compound	space group	case	theory	remark	result	experiment
TiW2O8	#15	-	an optimally tuned hybrid (PBE-based, with a spin-orbit correction)	-	calculated excess of the least direct gap over the band gap, by the optimally tuned hybrid 0.13 eV	-
LiBeSb	#186	-	DFT (r2SCAN)	-	shear modulus 51 GPa; Young's modulus 118 GPa	-
Sc2GeSe	#141	temperature: 300	Boltzmann equation in r²SCAN+rVV10	-	mean width of the phonons, as a share of their frequency, at 300 K by the Boltzmann equation in r2SCAN 0.50 %; share of the lattice thermal conductivity that is tunnelling between modes at 300 K by the Boltzmann equation in r2SCAN 2.00 %	-
In7GaAs8	F-43m	(110) surface	r²SCAN+rVV10	-	surface energy 0.70 J/m2	-
Mg6Ag5Tl	Cmmm	-	Ziman's formula (on r²SCAN's electron-phonon coupling, with PBEsol's spin-orbit correction)	-	rise of the phonon-limited resistivity with temperature at 300 K in r2SCAN, with any correction for spin-orbit coupling 0.351 % per K	-
Na2(O2)Br	#15	(101)-oriented surface	r²SCAN+rVV10	-	ionization potential 4.58 eV	-
ordered Sr0.5Ca0.5Cd2	#191	-	DFT (r2SCAN)	-	shear modulus 18 GPa; Young's modulus 45 GPa	-
Lu2Hf2O7	C2/m	-	DD-r²SCANH with spin-orbit coupling	-	calculated band gap 7.06 eV	-
Sc6CP2	#14	(10-2)-oriented surface	DFT (r2SCAN)	-	work function 3.33 eV	-
Zn2BeO3	#36	(100)-oriented surface	DFT (r2SCAN)	-	surface energy 1.24 J/m2	-
AgCdInS3	#20	start: r²SCAN, carriers: holes	G₀W₀@r²SCAN, with spin-orbit coupling where it matters, at 300 K	-	density-of-states mass of the holes by G0W0 1.20 mₑ	-
calcite-type ScBO3	#167	temperature: 300	hybrid DFT (HSE06)	-	lattice thermal conductivity in its best direction at 300 K by the Boltzmann equation in HSE06 18.79 W/(m K); mean lattice thermal conductivity with one isotope of each element at 300 K by the Boltzmann equation in HSE06 18.63 W/(m K); share of the heat-carrying phonons' scattering that is by four-phonon collisions at 300 K by the Boltzmann equation in HSE06 4.8 %; free path beyond which half of the heat is carried at 300 K by the Boltzmann equation in HSE06 31.8 nm; lattice thermal conductivity along a at 300 K by the Boltzmann equation in HSE06 18.79 W/(m K); lattice thermal conductivity along b at 300 K by the Boltzmann equation in HSE06 18.79 W/(m K)	thermal conductivity = 23 W/(m K) (along c, 300 K, absolute steady-state longitudinal heat flow)
Li5VSi2O8	#5	-	r²SCAN+U	without scattering by spins	lattice thermal conductivity along a at 300 K by the Boltzmann equation in r2SCAN+U 5.08 W/(m K); lattice thermal conductivity along b at 300 K by the Boltzmann equation in r2SCAN+U 4.95 W/(m K); lattice thermal conductivity along c at 300 K by the Boltzmann equation in r2SCAN+U 5.78 W/(m K); lattice thermal conductivity in its best direction at 300 K by the Boltzmann equation in r2SCAN+U 5.80 W/(m K); mean lattice thermal conductivity with one isotope of each element at 300 K by the Boltzmann equation in r2SCAN+U 5.30 W/(m K)	-
Fe7Co4Ga	#123	-	DFT (r2SCAN)	-	formation energy -0.17 eV/atom	-
Nd4Cu2O7	#12	-	Boltzmann equation in r²SCAN+U	-	share of the lattice thermal conductivity that is tunnelling between modes at 300 K by the Boltzmann equation in r2SCAN+U 18.38 %; ratio of the best direction's lattice thermal conductivity to the worst's at 300 K by the Boltzmann equation in r2SCAN+U 2.33; lattice thermal conductivity in its worst direction at 300 K by the Boltzmann equation in r2SCAN+U 1.42 W/(m K); mean width of the phonons, as a share of their frequency, at 300 K by the Boltzmann equation in r2SCAN+U 6.24 %; mean lattice thermal conductivity in r2SCAN+U at 300 K 2.54 W/(m K)	-
MgPdTe	#216	-	DFT (r2SCAN)	-	magnetic moment 0.00 μB/atom	-
Sr2GeO4	#139	-	DFT (r2SCAN)	-	bulk modulus 133 GPa	-
V4O5F7	#1	-	r²SCAN+U	-	free path beyond which half of the heat is carried at 300 K by the Boltzmann equation in r2SCAN+U 19.5 nm; share of the heat-carrying phonons' scattering that is by four-phonon collisions at 300 K by the Boltzmann equation in r2SCAN+U 6.7 %	-
Ba2Lu2O5	#46	-	an independent-particle absorption spectrum (r²SCAN, shifted to HSE06's gap)	-	calculated height of the onset of absorption above the band gap 0.76 eV; birefringence at 589 nm 0.017; refractive index at 589 nm 1.93	-
alpha-AgSbS2	C2/c	(11-1) surface	r²SCAN+rVV10	-	surface energy 0.45 J/m2	-
LiRuO3	#161	-	DFT (r2SCAN)	-	largest atomic moment 1.27 μB; magnetisation 0.00 T; lead of parallel spins over the best other order -219 meV per magnetic atom	-
ZnAl2GeN4	#31	-	hybrid DFT (HSE06)	-	calculated band gap 4.44 eV	-
Ga4Sb2O9	#55	-	hybrid DFT (HSE06)	-	calculated band gap 4.05 eV	-
Li2SrBr4	Pnma	(001) surface	DFT (r2SCAN)	-	surface energy 0.16 J/m2	-
CuInW2O8	#15	-	DFT (r2SCAN)	-	formation energy -2.00 eV/atom	-
K2AsS3	#12	-	PBEsol, with HSE06's band energies	-	acoustic phonons' share of the electrons' resistance, to the nearest 5% 5 %; momentum relaxation time of electrons 5 fs; electron mobility from full matrix elements, along the best axis 10 cm²/(V s); size of the Seebeck coefficient with 10¹⁸ electrons per cm³, by that model 470 μV/K; electrons' density-of-states mass on HSE06's bands 1.20 mₑ; weighted electron mobility, the mobility times the density-of-states mass to the power 3/2 10 cm²/(V s)	-
CaC2O2N2	#161	-	r²SCAN+rVV10	-	magnetic moment 0.00 μB/atom	-
Lu11Ge10	#139	-	DFT (r2SCAN)	-	formation energy -0.88 eV/atom	-
BiInTa2O8	P2/c	-	hybrid DFT (HSE06)	-	calculated least direct gap 4.75 eV; calculated band gap with spin-orbit coupling 4.16 eV	-
TiFeCoAl	#216	-	r²SCAN+rVV10	-	magnetic moment 0.00 μB/atom	-
rock-salt LaN	-	-	r²SCAN+rVV10	-	magnetic moment 0.00 μB/atom	-
Ba2MgO3	C2/c	-	HSE06, with r²SCAN's spin-orbit correction	-	calculated band gap in the photodiode 5.07 eV	-